DFT results

Compound; Space group; Theory; G [GPa]; Elastic modulus (E) [GPa]; Poisson's ratio; D_calc [g/cm^3]; Bulk modulus B [GPa]; Universal anisotropy; expt.
C7H8BrCuNO; P-1, No. 2; r²SCAN+rVV10; 6.2; 16.3; 0.31; 2.28; 13.3; 3.1; -
Hf3Zr6O; Cmc21, No. 36; r²SCAN; 59.6; 152; 0.28; 8.66; 114; 0.04; -
C6H6CdCl2N4; P21/c, No. 14; r²SCAN+rVV10; 5.7; 15.6; 0.37; 2.35; 18.3; 3.9; -
Ti3Ni2Pd2Sb4; Pm, No. 6; r²SCAN; 43.3; 116; 0.33; 7.89; 113; 0.26; -
Sc6MnSb2; P-62m, No. 189; r²SCAN; 42.5; 105; 0.24; 4.59; 66.6; 0.46; -
Hg4CdSe5; I-4m2; r²SCAN+rVV10; 12.7; 35.3; 0.39; 7.53; 51.5; 1.8; -
BaSrRu2Ge2; P4mm, No. 99; r²SCAN; 24.7; 58.6; 0.19; 6.32; 14.8; 7.1; -
Y2Pd3Ag2; C2/m, No. 12; r²SCAN; 36.5; 97.9; 0.34; 8.92; 102; 1.1; -
Fe2Ni; C2/m, No. 12; r²SCAN; 51.5; 141; 0.37; 8.21; 183; 14; Fe2Ni (alloy, Fm-3m): bulk modulus 101.6 GPa (298 K, adiabatic)
Ca2La2Rh; P4/mmm, No. 123; r²SCAN; 17.3; 44.5; 0.29; 4.16; 34.5; 0.31; -
Bi5Rh2O12; C2/m, No. 12; r²SCAN; 52.2; 139; 0.33; 8.93; 138; 0.27; -
Sr4AgZn3; Pmm2, No. 25; r²SCAN; 10.0; 26.6; 0.34; 4.31; 26.5; 0.65; -
CaFeGe2O6; C2/c; r²SCAN+U; 41.9; 111; 0.33; 4.60; 106; 0.81; -
BaSr2Ga2Ge2; Immm, No. 71; r²SCAN; 33.5; 80.1; 0.20; 4.93; 43.8; 0.09; -
AgVS2; P63/mmc, No. 194; r²SCAN; 35.3; 91.3; 0.29; 5.30; 65.0; 4.8; -
Ba2Ru7O18; P-1; r²SCAN; 70.6; 180; 0.28; 6.46; 131; 0.45; -